Calculated properties

* cubic Na2O [Pn-3m]: LDA V/N 19.8 Å3/atom [experiment: Na2O (Fm-3m): volume = 14.25 Å³/atom (diffraction)]
* monoclinic ordered Sn0.5Si0.5O2 [P2_1]: MACE-MPA-0 (machine-learned potential) V/N 18.4 Å3/atom
* LaMnCo [Imma]: MACE-MPA-0 (machine-learned potential) V/N 17.8 Å3/atom
* wurtzite AlSb [P63mc]: r2SCAN V/N 29.6 Å3/atom [experiment: AlSb (F-43m): volume = 28.86 Å³/atom (diffraction)]
* orthorhombic Cu5NiSn2 [Amm2], under 10 GPa pressure: PET-OMat-S (machine-learned potential) V/N 13.2 Å3/atom
* rhombohedral Ga2PBi [R3m], under uniaxial strain of -3% in the [0001] direction: PBE V/N 26.4 Å3/atom
* antifluorite Na2Te, under uniaxial strain of +0.8% in the [111] direction: SCAN (remark: doubtful: the cell may not be fully relaxed) V/N 31.9 Å3/atom [experiment: unstrained Na2Te (Fm-3m): volume = 32.42 Å³/atom (diffraction)]
* tetragonal Ba3Ca3InBiO2 [P-4m2]: LAK V/N 29.4 Å3/atom
* tetragonal Si2CGe [I-42d], (001) in-plane biaxial strain of +2%: PET-MAD-S 1.6+D3(BJ) (machine-learned potential) V/N 15.0 Å3/atom
* rhombohedral ordered In0.5Ga0.5Te [R-3m]: PBE V/N 28.2 Å3/atom
* In2NAs [P3m1], -1.5% biaxial strain in the (0001) plane: PBE V/N 21.7 Å3/atom
* rhombohedral TiCu [R-3m]: EAM (force field) (remark: doubtful: it relaxed to a cell whose proportions differ from the given one's by over 8%) V/N 15.0 Å3/atom [experiment: TiCu (P4/mmm): volume = 14.08 Å³/atom (diffraction)]